DFT results

compound  symmetry  case  method  remark  result  lab value
1T-HfSe2  -  -  GW (G0W0 from PBE)  -  calculated smallest direct gap 2.208 eV  smallest direct gap = 2.02 eV (1T, reflectivity)
ordered Zr0.25Ti1.75N  Amm2, orthorhombic  -3% strain along [001], no Poisson relaxation  GGA-PBE  -  calculated band gap 0.00 eV  -
C1 N3 Nb3 Zr1  Pm, monoclinic  ε_biax = -2.4% in the (001) plane  GGA-PBEsol  -  volume 10.5 Å³/atom  -
tetragonal YOCl  P4/nmm  -1.5% biaxial strain in the (001) plane  mBJ  -  hole mass (harmonic mean over directions) 1.270 m_e  -
Hg1 S1  P63mc, hexagonal  -  revPBE  -  calculated band gap 0.00 eV  Hg1 S1 (α, P3121): band gap = 2.03 eV (direct)
In1 N5 Sb1 Sc5  P3m1, trigonal  -  rVV10  -  volume 17.0 Å³/atom  -
zinc-blende TaN  -  -  PW91  without LO-TO splitting  highest zone-center phonon frequency 390 cm-1  -
Bi4 I1 O4 P1  C2/m, monoclinic  (010) in-plane biaxial strain of +2%, no out-of-plane cell relaxation  GGA-PBEsol  doubtful  hole mass (harmonic mean over directions) 0.519 m_e  -
ordered Sn0.375Si0.625  R3m, rhombohedral  ε_biax = +2% in the (0001) plane  PET-OMat-S (machine-learned potential)  -  volume 26.7 Å³/atom  -
ordered Ge1.5Sn1.5N4  R3, rhombohedral  -  GGA-PBE  -  calculated smallest direct gap 0.501 eV  -
rock-salt SrTe  Fm-3m  -0.8% biaxial strain in the (001) plane  r²SCAN  doubtful  mean electron effective mass 0.35 m_e  -
In2PBi  P3m1  -  LDA  doubtful: it includes the strain energy of another functional's geometry  formation energy 0.01 eV/atom  -
Fe1 Ge1 Ta1  P-62m, hexagonal  FM state  GGA-PBEsol  -  density of states within about 0.4 eV of the Fermi level 0.786 states/eV per atom; largest spin moment on one atom 0.000 μB  -
ordered In0.8Al0.2Sb  Cm, monoclinic  -  GGA-PBEsol  doubtful: the gap is so narrow that the bands may be crossed or inverted  calculated smallest direct gap 0.044 eV  -
ordered CuGa0.5Al0.5O2  C2/m, monoclinic  -  GGA-PBE  -  volume 10.8 Å³/atom  -
S3 Se1 W1 Zr1  P3m1, trigonal  -  rev-vdW-DF2  -  density 5.992 g/cm³; mean distance to the nearest neighbour 2.516 Å; lattice constant a 3.472 Å; lattice constant c 11.95 Å; mean distance from the Zr site to its 6 nearest neighbours 2.535 Å  -